r²SCAN gives Ag2CS3 (P21/m) a volume of 21 Å³ per atom.
LDA predicts that Mg2Si2PSbAs2 (#5) (biaxially strained by +3% in the (001) plane) has a volume of 25 Å³ per atom.
LAK predicts that CdCuTeF (#129) has a volume of 19 Å³ per atom.
MACE-MPA-0 (machine-learned potential) gives D022 VPd3 a volume of 15 Å³ per atom. Measurements on it find a volume of 14.34 Å³/atom (diffraction).
GGA-PBEsol gives D03 Fe3Ga (Fm-3m) (at 2 GPa) a volume of 11 Å³ per atom. In experiments on Fe3Ga (Pm-3m) at ambient pressure, the volume is 12.45 Å³/atom (diffraction).
GGA-PBEsol gives Cd4SeTe3 (#65) a volume of 26 Å³ per atom.
PET-MAD-S 1.6 (machine-learned potential) predicts that Hf3TiRh2 (P4/mmm) has a volume of 18 Å³ per atom.
HSE06 predicts that InB4N4P (#160) has a volume of 9 Å³ per atom.